Calculated properties

scheelite lanthanum orthoniobate(001) slab, t_film = 5.9 Å / TPSS (remark: doubtful: it includes the strain energy of another functional's geometry) / surface energy γ: 0.59 J/m^2
Ga3P3H2 (#160), freestanding sheet, 2-layer-thick film / HSE06 / calculated energy band gap: 1.35 eV
ordered Sn0.25Si0.25Ge0.5 (#115) / PBEsol / density of states within about 0.4 eV of the Fermi energy: 0.060 states/eV per atom / GH: 40.79 GPa / Hill Young's modulus EH: 101.0 GPa / enthalpy of mixing ΔH_mix from the F-43m end members SiGe and SnGe: 43.21 meV atom⁻¹
aluminium tetraoxycarbide (#36) / PBEsol / a: 5.762 Å / lattice parameter b: 8.551 Å / c: 9.122 Å / crystallographic density Dx: 2.718 g/cm3 / ⟨dNN⟩: 1.806 Å / average distance from Al to its 4 nearest neighbors: 1.843 Å; vs experiment: a = 5.76, b = 8.537, c = 9.121 Å (diffraction, on the paper's own axes)
Mg2ZnO3 (#10), neutral V_O (site 4 of 4), cell size N_atoms = 48 / PBEsol / calculated maximum bandgap in the neighbourhood of the Fermi energy: 1.926 eV / calculated highest occupied to lowest unoccupied eigenvalue gap: 1.926 eV
Li2GaPTe, (110) thin film, about 10 Å thick, orientation given in the ordered crystal's axes, with silver in place of the outermost lithium / revPBE (remark: doubtful) / density of states within about 0.2 eV of the Fermi energy: 0.329 states/eV per atom
hexagonal graphite (carbon), freestanding sheet, 1 ML / rev-vdW-DF2 / cleaving energy: 0.37 J/m^2
ditantalum pentoxide(010) slab (#59), t_film = 13.1 Å / PET-OMat-S (machine-learned potential) / surface energy γ: 0.63 J/m^2
In3AlN3Sb (#25), neutral Sb_Al, cell size N_atoms = 32 / PBE+D4 / density of states within about 0.4 eV of the Fermi energy: 0.144 states/eV per atom
common salt / PBEsol / volume per atom: 22.1 Å³ per atom; vs experiment: volume = 22.43 Å³/atom (diffraction)
Bi2Sb4Se2Te7 (P1), neutral Te vacancy (site 2 of 7), 30-atom cell / PBE+D3(BJ) / average nearest-neighbor outward relaxation at the defect site: -0.161 Å / largest displacement of a host atom: 0.487 Å
layered hexagonal aluminium nitride(10-10) slab, t_film = 17.2 Å / r2SCAN / ⟨dNN⟩: 1.889 Å / film thickness (nucleus to nucleus): 15.25 Å / min. internuclear distance: 1.856 Å
cupric ferrite (#141), Au_Cu, 1 out of 4 / PW91 (remark: doubtful: it includes the strain energy of another functional's geometry) / ΔE_sub: 2.71 eV
InScO3(100) slab (#12), t_film = 17.2 Å / PBEsol / electron affinity (EA): 4.12 eV
Nb3CN2 (#38), niobium-site vanadium (next to 6 N), 16.7% V doping / PBE (remark: doubtful: the average over energy may be far from the value at the Fermi level itself, and can even change the other way) / density of states within about 0.4 eV of the Fermi energy: 0.450 states/eV per atom
As2Sb2SeTe5 (Pm), sheet, 2 layers / PBEsol+D3(BJ) (remark: doubtful) / electron affinity (EA): 4.12 eV